According to DFT (PBE), HfZr3CN3 (space group R3m) has a mean density of states in a window of roughly ±0.2 eV centred on EF of 0.303 states/eV per atom. At the CHGNet 0.3.0 (machine-learned potential) level, Ni (space group Fm-3m) shows a cell volume per atom of 10.8 Å3/atom. Measurements on Ni (Fm-3m) find a volume of 10.94 Å³/atom (293 K, diffraction). At the WC level, LaYTi2O6 (space group P3m1) (on the lattice of LaYSc2O6) shows a magnetic moment of 0.20 Bohr magnetons per atom. At the PBE+D3(BJ) level, fluorite-type barium dichloride shows a cell volume per atom of 32.5 Å3/atom. Measurements on it find a volume of 32.95 Å³/atom (diffraction).